Computed values

r2SCAN+SOC predicts that the (11-20) facet of Hf<sub>2</sub>S<sub>3</sub> [R-3] (film thickness 12.1 Å) has a work function of 4.37 eV.
DFT (r2SCAN) predicts that a substitutional Ge atom in hexagonal close-packed aluminium (with 1.39% germanium) (remark: doubtful) has a density of states within about 0.4 eV of the Fermi level of 0.458 states/eV per atom.
r2SCAN+SOC gives the (11-20) facet of Sn<sub>2</sub>InPd<sub>2</sub>Au [P-3m1] (film thickness 4.6 Å) a calculated band gap of 0.00 eV.
r2SCAN+rVV10 predicts that the (110) facet of Ni<sub>3</sub>Ta<sub>2</sub> [P4/nmm] (film thickness 6.6 Å) has a work function of 4.77 eV.
MS1 gives S-site Br (site 4 of 4) in Pt<sub>3</sub>TaS<sub>4</sub>Se<sub>4</sub> [P3m1] (1 of 12 replaced) (remark: doubtful: it includes the strain energy of another functional's geometry) a substitution energy of -0.06 eV.
DFT (r2SCAN) gives CuSr<sub>2</sub>F<sub>6</sub> [Cmce] a largest spin moment on one atom of 0.748 μB.
DFT (r2SCAN) predicts that the (110) facet of Mn<sub>5</sub>WTa<sub>4</sub> [P4/mmm] (film thickness 8.5 Å) has a density of states within about 0.2 eV of the Fermi level of 0.752 states/eV per atom.
PET-OMat-S (machine-learned potential) predicts that body-centered tetragonal indium metal has a volume of 27.5 Å³ per atom. In experiments on In (I4/mmm), the volume is 25.49 Å³/atom (diffraction).
HSE06+D3(BJ) gives MoWS<sub>3</sub>Se [C2/m] a calculated smallest direct gap of 1.958 eV and a hole mass (harmonic mean over directions) of 0.722 m_e.
BLYP predicts that the neutral O self-interstitial in double perovskite RuLa<sub>2</sub>LiO<sub>6</sub> (40-atom simulation cell, with respect to the elemental phases) (remark: not the ground state; doubtful: it includes the strain energy of another functional's geometry) has a formation energy of 2.09 eV.
DFT (r2SCAN) gives the (111) surface of Ti6In2N [Fm-3m] (14.3 Å film) a work function of 4.54 eV.
DFT-LDA gives the (010) surface of Y3Si [Pnma] (9.0 Å film) (remark: doubtful: it includes the strain energy of another functional's geometry) a surface energy of 1.31 J/m².
HSEsol+SOC gives the (110) surface of RuPt2Ni2Al5 [P4mm] (6.4 Å film) a work function of 4.92 eV.
HISS predicts that the (010) facet of HNiOCl [R3m] (film thickness 6.5 Å) has an electron affinity of 3.07 eV.
HISS gives the neutral F interstitial in potassium manganese trichloride [P2<sub>1</sub>/m] (30-atom supercell) (remark: not the ground state) a calculated widest gap near the Fermi level of 2.889 eV, a calculated gap between filled and empty levels of 1.456 eV, a net spin moment of the cell of 29 μB and a largest spin moment on one atom of 4.542 μB.
rVV10 predicts that TaHfS3Se [#6] has a formation energy of -1.29 eV per atom.